Simulation summary

Task: estimate the DFT-HSE06 result for Sc2CoAl3 (P63/mmc).
Answer: theoretical band-gap energy 0.00 eV

Task: estimate the DFT-r2SCAN result for a substitutional Ni impurity at the Pd site (4-fold site) in Pd$_{3}$PtSi$_{4}$Sr$_{2}$ (C222) (on 1 of 9 sublattice sites).
Answer: DOS near E$_{F}$ (about ±0.4 eV) 0.444 states/eV per atom

Q: What does DFT-HSE06 give for the (100) surface of AsIn$_{6}$P$_{5}$ (C2) (18.8 Å thick film)?
A: The γ$_{surf}$ is 0.68 J/m².

Task: estimate the DFT-r2SCAN result for a neutral Si vacancy (site 2 of 2) in Y8Si5As (I-4) (28-atom cell).
Answer: DOS near E$_{F}$ (about ±0.4 eV) 0.695 states/eV per atom

Task: estimate the DFT-PBEsol result for Cd$_{3}$Mg$_{2}$Te$_{6}$Zn (Cm).
Answer: theoretical largest gap near E$_{F}$ 1.159 eV and theoretical E$_{gap}$ (HOMO-LUMO) 1.159 eV

Q: What does GAM give for scandium phosphate (Cmcm)?
A: The polycrystalline shear modulus in the Voigt-Reuss-Hill approximation is 60.37 GPa, the modulus of elasticity (Hill average) is 148.7 GPa, the Poisson's ratio from the Hill-averaged bulk and shear moduli is 0.232, the longitudinal wave velocity of the polycrystalline aggregate is 7.389 km s⁻¹, the isotropic aggregate V$_{S}$ is 4.367 km s⁻¹ and the Debye temperature (elastic) is 625.1 K.

Task: estimate the LDA+U result for a substitutional Mn impurity at the Sn site in α-PbO2-type tin dioxide (Pbcn) (Mn doping level: 25%).
Answer: theoretical largest gap near E$_{F}$ 1.490 eV and theoretical E$_{gap}$ (HOMO-LUMO) 1.490 eV
Measurements on SnO2 (Pbcn) find a band gap of 3.74 eV (film, optical transmission).

Task: estimate the PET-MAD-S 1.6 (machine-learned potential) result for CaIr$_{3}$Ti$_{2}$ (P4/mmm).
Answer: lowest optical-branch frequency at the BZ center (negative for an imaginary mode) 62.73 cm⁻¹